PdSi [P4/nmm] / PET-OMAD-S (machine-learned potential) / atomic volume: 14.0 Å^3/atom; vs experiment: PdSi (Pnma): volume = 14.51 Å³/atom (diffraction)